Crystal	Space group	System	measured	Functional	Theoretical minimum direct energy gap [eV]
OsGe	P2_13	-	-	SOGGA11-X	2.676
MgAsO3	R-3	-	-	HISS+SOC	4.128
InGeS3	C2/m	-	-	mBJ	1.532
BaZnOS	Cmcm	-	-	hybrid DFT (HSE06)	3.710
MgZrO3	R3c	-	-	SG4	4.770
KSnS3	P-1	-	-	RS-DDH	3.119
Mg3HgTe4	P-43m	at 6 GPa	-	B1WC	2.248
CsYHgBr6	P312	at 1 GPa	-	hybrid DFT (HSE06)	3.179
MgTiRhGa	F-43m	-	-	DFT (PBEsol)	1.308
CsLaS2	P63/mmc	on the lattice of CsTbS2	-	DFT (PBEsol)	2.141
Sb2Te2O7	C2/m	-	-	DFT (PBEsol)	2.293
Zn3S2Se	Imm2	-	-	GW (G0W0@HSE06)	3.471
gamma-GeSi2N4	-	-	-	hybrid DFT (HSE06)	4.773
Ga5AlP6	P31m	-	-	hybrid DFT (HSE06)	2.310
InScO3	R3c	-	-	hybrid DFT (HSE06)	4.404
CaCdO2	R-3m	-	Cd0.5Ca0.5O (alloy, Fm-3m): optical gap 2.83 eV	hybrid DFT (HSE06)	3.835